Calculated properties

samarium palladium germanide SmPd2Ge in Pnma, #62
functional: r2SCAN
remark: 4f moments left out
net spin moment: 0.00 μB/atom

ATH (Al(OH)3) in R3c, #161
functional: r2SCAN
calculated lowest direct bandgap: 6.36 eV

potassium manganese bromide KMnBr3 in Pnma, #62
functional: r2SCAN+U
mean atomic volume: 29.1 Å3/atom

calcium carbonate (CaCO3) in Cmcm, #63
functional: an optimally tuned hybrid (PBE-based)
calculated band gap indirectness (E_dir − E_g) from the optimally tuned hybrid: 0.24 eV
tuned percentage of short-range HF exchange: 36.6 %
position variance ⟨r²⟩ − ⟨r⟩² of the tuning Wannier function: 1.49 Å²

Cs4Au3PH2 in Amm2, #38
functional: HSE06
calculated lowest direct bandgap: 1.95 eV

tungstyl chloride (WO2Cl2) in Fmm2, #42, no spin
functional: r2SCAN+rVV10
elastic shear modulus: 18.8 GPa
Young's modulus: 47.5 GPa

ZrMnP in P-62m
functional: r2SCAN
net spin moment: 0.00 μB/atom
experiment: ZrMnP (orthorhombic TiNiSi-type, Pnma): saturation moment per atom 0.6333 μB (single crystal, 50 K, magnetometry)

CrTiP2N6 in C2/c, #15
functional: r2SCAN
enthalpy of formation: -0.76 eV per atom